At the DFT-r2SCAN level, BaSr₂Lu₄O₉ (R3) shows a volume of 15.5 Å³/atom.
According to DFT-r2SCAN, GaAlB₂P₄ (Amm2) has a volume of 15.7 Å³/atom.
In experiments on unstrained AgAlTe2 (I-42d), the volume is 29.31 Å³/atom (diffraction). According to DFT-r2SCAN, AgAlTe₂ (Pmn2₁) (+0.8% biaxial strain in the (100) plane) has a volume of 31.3 Å³/atom.
According to DFT-r2SCAN, AlB₂N₂P (I4̄m2) (-1.5% uniaxial strain along [110]) has a volume of 9.3 Å³/atom.
At the r²SCAN+rVV10 level, Ta₂MoCu₆Al₃ (Cmmm) shows a volume of 13.4 Å³/atom.
At the DFT-r2SCAN level, ZnTi₅ (P6̄m2) shows a volume of 16.9 Å³/atom.
According to HSE06+D3(BJ), PtSnSe₄ (C2/m) has a volume of 22.4 Å³/atom.
Experiment gives In2S3 (R-3c) a volume of 21.83 Å³/atom (diffraction). According to r²SCAN+rVV10, epsilon-In₂S₃ has a volume of 22.1 Å³/atom.
According to HSE03, Hg2GaAl (C2/m) has a volume of 21.0 Å³/atom.
According to GFN1-xTB (tight binding), SnSi3 (P3m1) (at 4 GPa) has a volume of 23.0 Å³/atom.
According to DFT-PBEsol, Hf₂ZrVN₄ (Pmmm) has a volume of 10.9 Å³/atom.
According to MS1, Ca2TeO (P4/mmm) has a volume of 25.3 Å³/atom.
At the r²SCAN+rVV10 level, Ni₃N (P6₃22) (+1.2% biaxial strain in the (10-10) plane) shows a volume of 9.6 Å³/atom.
At the DFT-PBEsol level, Ca₂BiSb₂ (Immm) shows a volume of 29.4 Å³/atom.
At the r²SCAN+rVV10 level, Co₄NiPtGa₆ (I4/mmm) shows a volume of 12.1 Å³/atom.
According to r²SCAN+D4, Ba₂NF (R3̄m) has a volume of 22.7 Å³/atom.